DFT results

* BiSb3Se2Te4, freestanding sheet: GGA-PBE electron affinity 4.47 eV
* Pr2O3 [P-3m1], -1% uniaxial strain along [0001]: MS2 largest atomic spin magnetic moment 1.886 μB
* SiGe7 [Pmm2], +1% biaxial strain in the (001) plane: GGA-PBE longest Si–X distance (X = first-shell neighbor) 2.472 angstrom, ε⊥ (normal to the (001) plane) -0.401 %
* Mo3ReS8 [Pmm2], +1.6% biaxial strain in the (010) plane: GFN1-xTB (tight binding) (remark: doubtful: it relaxed to a cell whose proportions differ from the given one's by over 8%) density of states within about 0.4 eV of the Fermi energy 0.282 states/eV per atom, E_strained − E_unstrained 4.947 meV/atom, ⟨σ∥⟩ (tension positive) 2.758 GPa
* lanthanum oxide (La2O3) [P6/mmm, no. 191], -2% biaxial strain in the (0001) plane: WC calculated lowest direct bandgap 1.956 eV; vs experiment: La2O3 (C-form, Ia-3): optical gap 5.6 eV (film, onset of strong absorption, UV absorption edge)
* CCdSSi [P3m1, no. 156]: GGA-PBEsol B0 122 GPa
* Pd [Fm-3m]: r²SCAN density of states within about 0.2 eV of the Fermi energy 2.046 states/eV per atom, ⟨vF⟩ 2.922 10⁵ m/s, modulus of rigidity (Hill average) 41.51 GPa, modulus of elasticity (Hill average) 115.8 GPa, stiffness matrix element C11 213.2 GPa, stiffness matrix element C12 170.1 GPa; vs experiment: shear modulus 46 GPa, Young's modulus 117 GPa (fcc), C11 222.13 GPa (single crystal, 293 K, ultrasonic), C12 176 GPa (fcc, 298 K)
* Cu2MnSn [Cmcm], -2.25% biaxial strain in the (100) plane: r²SCAN (remark: doubtful) longest Cu–X distance (X = first-shell neighbor) 3.100 angstrom
* hexagonal Ni2In [P63/mmc]: PW91 mean atomic volume 14.1 Å3/atom; vs experiment: volume 13.56 Å³/atom (diffraction)
* ordered Hf0.5Ti0.5MoSi2 [Pm, no. 6]: r²SCAN mean atomic volume 14.9 Å3/atom
* ordered AlSe0.5S0.5 [P-6m2, no. 187], P-6m2 order with 0% unlike pairs: PBE+D3(BJ) configurational energy relative to the ordered P-6m2 structure containing 33% unlike pairs -0.304 meV/atom
* TiMoS4 [P-6m2]: optB88-vdW (remark: doubtful: it includes the strain energy of another functional's geometry) formation energy per atom -1.19 eV/atom
* Rb2NaInF6 [Fm-3m]: GGA-PBEsol mean atomic volume 16.4 Å3/atom
* zirconium tantalum silicide ZrTaSi [Pnma, no. 62]: MACE-MPA-0 (machine-learned potential) mean atomic volume 17.9 Å3/atom
* hafnium zirconium titanium nitride Hf3Zr2TiN6 [C2/m, no. 12]: r²SCAN mean atomic volume 11.4 Å3/atom
* zirconium silicate (ZrSiO4) [P2, no. 3]: r²SCAN density 2.695 g/cm3, average nearest-neighbour interatomic distance 1.709 angstrom, lattice parameter a 5.741 angstrom, b lattice parameter 6.204 angstrom, c-axis length 9.520 angstrom, conventional unit cell angle β 92.25 deg; vs experiment: ZrSiO4 (phase not stated): density 4.6 g/cm³ (293 K)